Calculated properties

PBE+D3(BJ) run on trigonal Ga4TeSe2S (P3m1) (remark: without LO-TO splitting) finished: highest zone-center phonon frequency = 311 cm⁻¹
DFT-PBEsol run on orthorhombic MoW (Cmmm) (remark: without LO-TO splitting) finished: highest zone-center phonon frequency = 253 cm⁻¹
DFT-r2SCAN run on hexagonal LaH2F (P6/mmm), -3% uniaxial deformation along [11-20] (remark: without LO-TO splitting) finished: highest zone-center phonon frequency = 1200 cm⁻¹
EAM (force field) run on Fe2CoCu (Cmmm) (remark: without LO-TO splitting) finished: highest zone-center phonon frequency = 285 cm⁻¹
DFT (LDA) run on cubic Ba2ZrTiO6 (Fm-3m) (remark: without LO-TO splitting) finished: highest zone-center phonon frequency = 792 cm⁻¹
GFN1-xTB (tight binding) run on rhombohedral SnSi3 (R3m), +3% uniaxial deformation along [0001] (remark: without LO-TO splitting) finished: highest zone-center phonon frequency = 431 cm⁻¹
DFT-PBE run on fluorite-type nickel disilicide (remark: without LO-TO splitting) finished: highest zone-center phonon frequency = 312 cm⁻¹
SevenNet-0 (machine-learned potential) run on trigonal Ag2ScAlO4 (P-3m1) (remark: without LO-TO splitting) finished: highest zone-center phonon frequency = 678 cm⁻¹
MACE-MPA-0 (machine-learned potential) run on monoclinic Co2Pt5IrSi8 (Cm) (remark: without LO-TO splitting) finished: highest zone-center phonon frequency = 409 cm⁻¹
PET-MAD-S 1.6+D3(BJ) (machine-learned potential) run on tetragonal aluminum thiophosphate (AlPS4) (P-42c), (001) plane strained biaxially by +3%, remaining dimensions unchanged (remark: without LO-TO splitting) finished: highest zone-center phonon frequency = 575 cm⁻¹
SevenNet-0 (machine-learned potential) run on hexagonal diamond silicon (P63/mmc), (0001) biaxial strain, ε = +1.2% (remark: without LO-TO splitting) finished: highest zone-center phonon frequency = 406 cm⁻¹ [measured: unstrained Si (4-layer polytype, P63/mmc): highest zone-centre phonon = 516 cm⁻¹ (powder, Raman at room temperature)]
DFT-PBE run on tetragonal scandium tantalate (ScTaO4) (I-4m2) (remark: without LO-TO splitting) finished: highest zone-center phonon frequency = 660 cm⁻¹